First-principles data

| crystal | space group | case | theory | remark | result | expt. |
|---|---|---|---|---|---|---|
| Sc3SiSe2 | C2/c | - | DFT-r2SCAN | - | lattice constant a 6.745 Å; lattice constant b 11.59 Å; lattice constant c 6.686 Å | - |
| Sr4Mg3 | Cmmm | point defect Li_{Mg}, 1/12 substitution | DFT-r2SCAN | - | lattice constant a 6.733 Å; lattice constant b 11.66 Å; lattice constant c 7.169 Å; mean distance from the doped site to its 12 nearest neighbours 3.778 Å; change in volume per atom 0.526 % | - |
| B2 VRu | Pm-3m | Hf substituting for Ru, 12.5% Hf | DFT-r2SCAN | - | lattice constant a 3.014 Å; mean distance from the doped site to its 8 nearest neighbours 2.639 Å; change in volume per atom 2.788 % | - |
| GaAlBP3 | Cm | - | DFT-r2SCAN | - | lattice constant a 12.12 Å; lattice constant b 3.608 Å; lattice constant c 10.47 Å | - |
| Al6P2As3Sb | P3m1 | point defect S_{As} (site 3 of 3), 1/9 substitution | DFT-r2SCAN | - | lattice constant a 4.012 Å; lattice constant c 19.77 Å; mean distance from the doped site to its 4 nearest neighbours 2.456 Å; change in volume per atom -0.498 % | - |
| Ni2In-type FeNiGe | - | - | DFT-r2SCAN | not the ground state | lattice constant a 4.069 Å; lattice constant c 5.073 Å; density 8.547 g/cm³; mean distance to the nearest neighbour 2.411 Å; shortest distance between two atoms 2.349 Å | a = 4.025, c = 5.085 Å (300 K, powder X-ray diffraction) |
| YMn2B2 | I4/mmm | - | DFT-r2SCAN | - | lattice constant a 3.590 Å; lattice constant c 9.967 Å | - |
| Pd2Bi | P-62m | - | DFT-r2SCAN | - | lattice constant a 7.738 Å; lattice constant c 3.262 Å; density 12.42 g/cm³; mean distance to the nearest neighbour 2.773 Å; shortest distance between two atoms 2.723 Å | - |
| AgAl | P-3 | - | DFT-r2SCAN | - | lattice constant a 7.248 Å; lattice constant c 4.719 Å | - |
| LaRhCoAs2 | P4/nmm | Ga substituting for As (5-fold site), 25% Ga | DFT-r2SCAN | - | lattice constant a 4.282 Å; lattice constant c 9.564 Å; mean distance from the doped site to its 5 nearest neighbours 2.530 Å; change in volume per atom 1.218 % | - |
| CoNi4Cu3 | P2/m | - | DFT-r2SCAN | - | lattice constant a 4.316 Å; lattice constant b 2.470 Å; lattice constant c 8.164 Å | - |
| niobium carbide | P-6m2 | - | DFT-r2SCAN | - | lattice constant a 3.059 Å; lattice constant c 2.863 Å; density 7.508 g/cm³; mean distance to the nearest neighbour 2.274 Å; mean distance from Nb to its 6 nearest neighbours 2.274 Å | NbC (cubic, Fm-3m): density = 7.82 g/cm³ (298 K) |
| Cd2ZnS3 | Cm | - | DFT-r2SCAN | - | lattice constant a 14.98 Å; lattice constant b 4.022 Å; lattice constant c 9.650 Å | - |
| scandium(III) selenide | R-3m | - | HSE06+D3 | - | lattice constant a 3.856 Å; lattice constant c 28.57 Å; density 4.426 g/cm³; mean distance to the nearest neighbour 2.645 Å; mean spacing of the layers 9.522 Å | Sc2Se3 (Sc2S3 type, orthorhombic, Fddd): density = 4.55 g/cm³ (298 K) |
| Rb3FeO3 | C2/m | point defect Mg_{Fe}, 1/6 substitution | DFT-HSE06 | - | lattice constant a 7.434 Å; lattice constant b 11.58 Å; lattice constant c 6.846 Å; mean distance from the doped site to its 4 nearest neighbours 2.002 Å; change in volume per atom 0.216 % | - |
| ordered Hf0.5Zr0.5STe | P2/m | - | r2SCAN+rVV10 | - | lattice constant a 6.548 Å; lattice constant b 3.797 Å; lattice constant c 6.556 Å; density 6.043 g/cm³; mean distance to the nearest neighbour 2.654 Å; β of the conventional cell 96.76 ° | - |
| Pt9Sn2Sb | P4/mmm | - | DFT-r2SCAN | - | lattice constant a 4.037 Å; lattice constant c 12.09 Å | - |
| NiIn5 | I4/mcm | point defect Pb_{In} (10-fold site), 1/20 substitution | DFT-r2SCAN | - | lattice constant a 7.041 Å; lattice constant c 10.90 Å; mean distance from the doped site to its 10 nearest neighbours 3.085 Å; change in volume per atom 1.603 % | - |
| ordered Mn3Ge0.5Sn0.5 | Pm-3 | - | DFT-r2SCAN | - | lattice constant a 5.035 Å; density 6.778 g/cm³; mean distance to the nearest neighbour 2.572 Å; mean distance from Sn to its 12 nearest neighbours 2.820 Å | - |
| TaCo2 | Fd-3m | point defect As_{Co}, 1/16 substitution | DFT-PBEsol | - | lattice constant a 6.663 Å; mean distance from the doped site to its 6 nearest neighbours 2.362 Å; change in volume per atom 0.878 % | - |
| pyrite-type palladium diselenide | - | point defect Bi_{Pd}, 1/8 substitution | DFT-r2SCAN | - | lattice constant a 6.348 Å; mean distance from the doped site to its 6 nearest neighbours 2.936 Å; change in volume per atom 5.458 % | - |
| In2AlAs3 | Cm | point defect Hg_{Al}, 1/5 substitution | DFT-r2SCAN | - | lattice constant a 7.313 Å; lattice constant b 12.70 Å; lattice constant c 4.233 Å; mean distance from the doped site to its 4 nearest neighbours 2.630 Å; change in volume per atom 1.381 % | - |
| K2SnSeTe | P21/m | - | DFT-r2SCAN | - | lattice constant a 9.202 Å; lattice constant b 4.480 Å; lattice constant c 9.788 Å; β of the conventional cell 102.4 ° | - |
| Mg4Cr4Fe8B15C | Fmm2 | - | DFT-PBEsol | - | lattice constant a 5.802 Å; lattice constant b 11.44 Å; lattice constant c 17.07 Å | - |
| ordered Mg0.2Cd0.8Te | R3m | point defect Se_{Te} (site 5 of 5), 1/20 substitution | DFT-r2SCAN | - | lattice constant a 4.612 Å; lattice constant c 56.35 Å; mean distance from the doped site to its 4 nearest neighbours 2.683 Å; change in volume per atom -1.033 % | - |
| Mn2CoZn | P4mm | - | DFT-PBEsol | doubtful | lattice constant a 2.835 Å; lattice constant c 5.662 Å | - |
| RhCo2Al3 | P4/mmm | - | DFT-PBEsol | - | lattice constant a 2.883 Å; lattice constant c 8.596 Å | - |
| ordered Hf0.75Zr0.25Se1.25Te0.75 | Cm | point defect P_{Se} (site 5 of 5), dopant: P, 10% | rVV10 | - | lattice constant a 26.52 Å; lattice constant b 3.850 Å; lattice constant c 6.718 Å; mean distance from the doped site to its 3 nearest neighbours 2.546 Å; change in volume per atom -1.627 % | - |
| HfTi2VN4 | P4mm | Sn substituting for Ti (site 1 of 2), 1 in 8 | DFT-r2SCAN | doubtful: the cells may be in different spin or electronic states, so their differences needn't come from the stated change | lattice constant a 3.087 Å; lattice constant c 8.630 Å; change in volume per atom 3.341 % | - |
| zircon gadolinium vanadate | - | point defect Y_{Gd}, 1/6 substitution | DFT-PBEsol | - | lattice constant a 7.175 Å; lattice constant c 6.283 Å; mean distance from the doped site to its 8 nearest neighbours 2.365 Å; change in volume per atom -0.496 % | - |
| ordered YSc0.5In0.5N2 | Pmm2 | - | DFT-r2SCAN | - | lattice constant a 4.777 Å; lattice constant b 4.791 Å; lattice constant c 9.377 Å | - |
| Zr3Ta2AlC2 | P3m1 | point defect Cd_{Al}, 1/4 substitution | DFT-r2SCAN | - | lattice constant a 3.203 Å; lattice constant c 15.08 Å; mean distance from the doped site to its 12 nearest neighbours 3.103 Å; change in volume per atom 0.919 % | - |